DFT results

- TaTl$_3$S$_2$ (space group R3m): rev-vdW-DF2 density 9.72 g/cm³, energy above competing phases 34 meV/atom, states at Fermi level 0.45 per eV per atom
- Cu$_3$Ge (space group P6$_3$cm): r2SCAN shear modulus 44 GPa, Young's modulus 119 GPa
- VO (space group Pmmn), temperature: 300, mass of: O, mass: 4.0: Boltzmann equation in r2SCAN+U, with O's mass set to 4 (remark: without scattering by spins) mean lattice thermal conductivity at 300 K by the Boltzmann equation in r2SCAN+U, with one element's mass changed 122.01 W/(m K), lattice thermal conductivity in its best direction at 300 K by the Boltzmann equation in r2SCAN+U, with one element's mass changed 152.63 W/(m K), lattice thermal conductivity in its worst direction at 300 K by the Boltzmann equation in r2SCAN+U, with one element's mass changed 92.04 W/(m K), ratio of the best direction's lattice thermal conductivity to the worst's at 300 K by the Boltzmann equation in r2SCAN+U, with one element's mass changed 1.66, mean lattice thermal conductivity with one isotope of each element at 300 K by the Boltzmann equation in r2SCAN+U, with one element's mass changed 122.19 W/(m K), lattice thermal conductivity along a at 300 K by the Boltzmann equation in r2SCAN+U, with one element's mass changed 152.63 W/(m K)
- Al$_6$Ca$_3$SrO$_{12}$ (space group R3m): r2SCAN shear modulus 30 GPa, Young's modulus 75 GPa
- BaRh2B2 (space group I4/mmm): r2SCAN formation energy -0.58 eV per atom
- Zn(C$_2$H$_3$O$_2$)$_2$·2H$_2$O (space group C2/c): r2SCAN+rVV10 formation energy -0.85 eV per atom
- Li$_6$C$_3$Cl$_2$ (space group P2$_1$/c): HSE06 formation energy -0.68 eV per atom
- WTaTiMg$_2$N$_5$ (space group P6$_3$mc): r2SCAN, from the optical spectrum plasma energy of the free electrons 3.49 eV
- OsTe$_2$ (space group Pnnm): r2SCAN formation energy -0.15 eV per atom
- β-Mo$_2$ZrO$_8$: HSE06 computed band gap 4.40 eV
- GaTeI (space group P3m1): HSE06+D3 net magnetic moment 0.00 μB per atom
- Al$_2$Ga (space group P4/nmm): r2SCAN+rVV10 width of the hyperbolic range of photon energy 0.00 eV, chroma C* 0.0, lightness L* 97, redness a* 0.00, yellowness b* 0.0, least plasma energy over polarisations 11.35 eV
- TaBO$_4$ (space group I4$_1$/amd), temperature: 300: Boltzmann equation in PET-MAD, on a structure that the potential relaxed and DFT didn't share of the lattice thermal conductivity that is tunnelling between modes at 300 K by the Boltzmann equation in a learned potential 1.16 %, share of the heat-carrying phonons' scattering that is by four-phonon collisions at 300 K by the Boltzmann equation in a learned potential 2.9 %, free path beyond which half of the heat is carried at 300 K by the Boltzmann equation in a learned potential 178.5 nm, lattice thermal conductivity along a at 300 K by the Boltzmann equation in a learned potential 37.57 W/(m K), lattice thermal conductivity along b at 300 K by the Boltzmann equation in a learned potential 37.57 W/(m K), lattice thermal conductivity along c at 300 K by the Boltzmann equation in a learned potential 46.67 W/(m K)
- BiY$_4$Te$_3$ (space group Pm$\bar{3}$m), wavelength: 633, thickness: 10: PBEsol mean absorption of a small sphere in water from 400 to 700 nm 14.6 μm² per μm³, mean absorption of a small sphere in water from 700 to 1350 nm 17.6 μm² per μm³, mean ε2 of the transitions between bands from 800 to 2500 nm 3.8
- Al$_2$Y (space group P6/mmm): r2SCAN net magnetic moment 0.00 μB per atom
- TaTiSr$_2$O$_6$ (space group Fm$\bar{3}$m): r2SCAN+rVV10 plasma frequency along a 3.58 eV, plasma frequency along b 3.58 eV, plasma frequency along c 3.58 eV, highest plasma frequency of any direction 3.58 eV
- Ta$_2$Zr$_6$O$_{17}$ (space group Ima2), (101) surface plane: r2SCAN surface energy 1.64 J/m²
- Ti$_4$BiSr$_2$KO$_{12}$ (space group Pmm2): r2SCAN shear modulus 74 GPa, Young's modulus 184 GPa
- (001)-oriented monoclinic CuB3SeS3 surface (space group C2/m, no. 12): r2SCAN work function 4.84 eV
- TaAu$_3$Te$_4$ (space group P$\bar{4}$3m): r2SCAN+rVV10 volume 30.0 Å³ per atom
- AcN (space group R3m), (11$\bar{2}$0) surface plane: r2SCAN+rVV10 surface energy 0.99 J/m²
- PON (space group I212121): HSE06 formation energy -1.22 eV per atom [experiment: PON (alloy, I-42d): formation enthalpy = -371.7 kJ/mol, or -1.284 eV/atom (298 K, high-temperature solution calorimetry in sodium molybdate melt)]
- MgNaRbBr$_2$Cl$_2$ (space group Pmc2$_1$): DD-r2SCANH with spin-orbit coupling computed band gap 6.97 eV
- ScY$_2$Rb$_3$Se$_3$S$_3$ (space group Cm): r2SCAN net magnetic moment 0.00 μB per atom
- Mg2TeSe (space group P63/mmc), (10-10) surface: r2SCAN+rVV10 surface energy 0.62 J/m²
- Sn$_2$Na$_4$Sb$_2$IBr (space group R3m), (10$\bar{1}$4) surface plane: r2SCAN+rVV10 (remark: may be polar) surface energy 0.47 J/m²
- BiSr$_2$I (space group R$\bar{3}$m): HSE06 computed band gap 1.56 eV
- ZnNiO2 (space group R-3m), temperature: 300: Boltzmann equation in r2SCAN+U mean width of the phonons, as a share of their frequency, at 300 K by the Boltzmann equation in r2SCAN+U 3.50 %, share of the lattice thermal conductivity that is tunnelling between modes at 300 K by the Boltzmann equation in r2SCAN+U 2.76 %
- BaCa2LaIr (space group P4/mmm): r2SCAN ratio of the second-greatest to the greatest of the three principal plasma energies 0.97, share of sunlight that a flat surface absorbs 43 %, transmittance of daylight through a film 10 nm thick 38 %, plasmonic quality −ε1/ε2 at 633 nm 0.40, reflectance at 633 nm 59 %, contrast of the reflectance between polarisations at 633 nm 1 points
- GeB$_2$As$_4$O$_{11}$ (space group C2): HSE06 volume 25.0 Å³ per atom
- GaReSi (space group P4/nmm): r2SCAN density 11.56 g/cm³, energy above competing phases -43 meV/atom, cohesive energy 5.34 eV/atom
- NiSi2 (space group Fm-3m): r2SCAN phonon-limited resistivity at 300 K along the best direction in r2SCAN 11.69 μΩ cm, ratio of the highest to the lowest resistivity by direction in r2SCAN 1.00, phonon-limited resistivity at 77 K by Ziman's formula in r2SCAN 1.43 μΩ cm, rise of the phonon-limited resistivity with temperature at 300 K in r2SCAN 0.391 % per K, Drude lifetime of the electrons at 300 K in r2SCAN 14.6 fs, plasma energy in r2SCAN 5.36 eV [experiment: plasma energy = 4.6 eV (Drude fit to optical constants)]